Calculated properties

## AgPbI3 in Cmc21, sheet, 1L
HSE12s results
calculated band gap: 3.34 eV

## Mg8PdAu2 in Immm, Zn-for-Mg substitution (next to 2 Au, 8 Mg and 2 Pd), substituted fraction x = 1/32
PET-MAD-S 1.6 (machine-learned potential) results
substitution energy: 0.07 eV

## Nb5Se4 in I4/m, (101) slab, 6.4-Å-thick slab
SG4 results
calculated band gap: 0.00 eV
measured: bulk Nb5Se4 (I4/m): band gap = 0 eV (a metal, no gap)

## AuInSn in P63mc, neutral missing Sn atom, vs. pure elements, 24 atoms/cell
HSE06 results
remark: doubtful: it includes the strain energy of another functional's geometry
formation energy: 0.76 eV

## BaPbOsO6 in P312
DD-r2SCANH results
calculated widest gap near the Fermi level: 1.018 eV
calculated gap between filled and empty levels: 1.018 eV

## K2ZrTaO6 in Fm-3m, Hf-for-Zr substitution, substituted fraction x = 1/4
SevenNet-0 (machine-learned potential) results
substitution energy: -0.67 eV

## TaW4N5 in Cm, neutral interstitial O atom, 30-atom supercell
r2SCAN results
density of states within about 0.4 eV of the Fermi level: 0.365 states/eV per atom

## InGaAl2N4 in P-42c, Mg substituting for In, 1 in 4
r2SCAN+rVV10 results
net spin moment of the cell: 0.998 μB
largest spin moment on one atom: 0.172 μB